| compound | space group | system | method | remark | result | lab value |
|---|---|---|---|---|---|---|
| LaY5Sb3As3 | Cm | - | PET-OMAD-S (machine-learned potential) | - | bulk modulus 65 GPa | - |
| rhombohedral Sc₃C (112̄0) surface | R3̄m | 6.5 Å thick layer | r2SCAN+rVV10 | - | density of states within about 0.2 eV of the Fermi level 0.947 states/eV per atom | - |
| gamma-InSe | - | - | HSE06+D3(BJ) | - | theoretical widest gap near the Fermi level 1.129 eV; theoretical gap between filled and empty levels 1.129 eV | band gap 1.26 eV (300 K, Photoluminescence) |
| hexagonal Fe₆BSi₂ | P6̄2m | - | PBEsol | - | bulk modulus 222 GPa | - |
| rhombohedral ordered Cd₀.₄Hg₀.₂Zn₀.₄Se (112̄0) surface | R3m | 4.2 Å thick layer | LDA | - | electron affinity 3.97 eV | - |
| rhombohedral Pt₆Co₇ | R3̄m | - | MEAM (force field) | without LO-TO splitting | highest zone-center phonon frequency 1269 cm⁻¹ | - |
| Cu2O | Cmcm | - | r2SCAN | - | lattice constant a 3.692 Å; lattice constant b 7.213 Å; lattice constant c 5.888 Å; density 6.061 g/cm³; mean distance to the nearest neighbour 1.856 Å; shortest distance between two atoms 1.854 Å | Cu2O (cuprite, Pn-3m): density 6.14 g/cm³ (from specific gravity) |
| tetragonal Ni₇HfAs₂ (100) surface | I4/mmm | 5.6 Å thick layer | r2SCAN | - | mean distance to the nearest neighbour 2.358 Å; distance between the film's outermost nuclei 3.956 Å; shortest distance between two atoms 2.262 Å | - |
| monoclinic BiAcNa₂Se₄ | P2/m | - | r2SCAN | - | lattice constant a 7.453 Å; lattice constant b 4.362 Å; lattice constant c 7.523 Å | - |
| monoclinic AlGa₆Sb₇ | Cm | neutral gallium vacancy defect (site 6 of 6), 42-atom simulation cell, with respect to the elemental phases | r2SCAN | - | formation energy 2.42 eV | - |
| monoclinic SnPb₄S₅ | C2/m | - | PET-OMAD-S (machine-learned potential) | without LO-TO splitting | highest zone-center phonon frequency 209 cm⁻¹ | - |
| hexagonal TaTi₆SiC₄ | P6̄m2 | scandium substitutional on tantalum, on 1 of 4 sublattice sites | MS-B86bl | - | density of states within about 0.4 eV of the Fermi level 0.434 states/eV per atom | - |